DFT results

- CuInO2 (P4/mmm), at 12 GPa: DFT-PBE theoretical energy gap 0.00 eV
- rhombohedral AsSbSeTe2 (R3m): r2SCAN+rVV10 theoretical energy gap 0.54 eV
- rhombohedral ScLu2AlO6 (R3): DFT-r2SCAN theoretical energy gap 5.33 eV
- tetragonal Ba2ZrSnO6 (P4/mmm): DFT-PBEsol theoretical energy gap 3.23 eV [experimental value: BaZr0.5Sn0.5O3 (alloy, Pm-3m): band gap = 4.2 eV (UV-vis diffuse reflectance at room temperature)]
- triclinic In3AlAs4 (P1), ordered Cm structure with 42% unlike-atom pairs: HSE06@PBE theoretical energy gap 0.76 eV
- In2GaSeS3 (P3m1): PBE+D3(BJ) theoretical energy gap 0.00 eV
- orthorhombic CuSbS2 (copper antimony disulphide) (Pnma), +1% [001] uniaxial strain, lateral dimensions fixed: GLLB-SC theoretical energy gap 1.65 eV [experimental value: unstrained CuSbS2 (Pnma): band gap = 1.5 eV (approximate)]
- tetragonal Ti2WMoAl12 (I4/mmm), at a pressure of 6 GPa: DFT-PBE theoretical energy gap 0.00 eV